Mn2Ir (space group Cmcm) / r²SCAN / magnetic moment: 0.0 μB/atom
NdCu2Ge2 (space group I4/mmm) / PBEsol / phonon-limited resistivity at 300 K along the best direction: 11.11 μΩ cm / ratio of the highest to the lowest resistivity by direction: 1.12 / phonon-limited resistivity at 77 K by Ziman's formula: 2.12 μΩ cm / rise of the phonon-limited resistivity with temperature at 300 K: 0.36 % per K / Drude lifetime of the electrons at 300 K: 15.3 fs / plasma energy in PBEsol: 5.18 eV
monoclinic WPbBaO5 (space group No. 12) / r²SCAN / volume: 18 Å³/atom
tetragonal CuPtTi (space group No. 107) / r²SCAN / bulk modulus: 190 GPa
tetragonal MgPbBaF6 (space group No. 107) / HSE06 / calculated least direct gap: 6.55 eV / density: 6.08 g/cm³ / energy above competing phases: 8 meV/atom
rhombohedral Co4Sb3As9 (space group No. 146) / PBE / magnetic moment: 0.0 μB/atom
monoclinic WCrCsCl6 (space group No. 8) / r2SCAN+U+rVV10 / calculated least direct gap: 1.61 eV
orthorhombic Ga2AuLa (space group No. 63) / r2SCAN+rVV10 / volume: 22 Å³/atom
orthorhombic SnRu2Pa2 (space group No. 65) / r²SCAN / volume: 22 Å³/atom
tetragonal Bi7Au2U (space group No. 129) / r²SCAN / calculated band gap: 0.0 eV
monoclinic W2NiCl8 (space group No. 12) / r2SCAN+U+rVV10 / formation energy: -1.0 eV/atom
orthorhombic Pt2ScY (space group No. 31) / r²SCAN / magnetic moment: 0.0 μB/atom
tetragonal GaPtIrNpSi (space group No. 129) / r²SCAN / formation energy: -1.0 eV/atom
rhombohedral Tc2YNaO6 (space group No. 146) / r²SCAN / largest atomic moment: 1.68 μB / magnetisation: 0.00 T / lead of parallel spins over the best other order: -58 meV per magnetic atom
rhombohedral Gd2Fe17 (space group R-3m) / PBE / volume: 14 Å³/atom [lab value: volume = 13.77 Å³/atom (diffraction)]
orthorhombic Bi4TlBa4Na (space group No. 23) / r2SCAN+rVV10 / shear modulus: 13 GPa / Young's modulus: 34 GPa